DFT results

Calculations on a GeHgNa₂Se₄(310) slab (space group I4̄2m) with r2SCAN (remark: perhaps lowered by a distortion) yield a surface energy of 0.28 J/m2. With r2SCAN, we obtain for an O₁₀Sr₄Zr₃(100) slab (space group I4/mmm) a surface energy of 1.10 J/m2. With r²SCAN+rVV10, we obtain for Bi₃In₄P (space group P4̄3m) a magnetic moment of 0.00 μB/atom. Calculations on O₅Sr₂W (space group Pnma) with HSE06 yield a calculated band gap of 3.10 eV. In experiments on O5Sr2W (Pna21), the band gap is 4.0 eV (powder, UV-vis diffuse reflectance).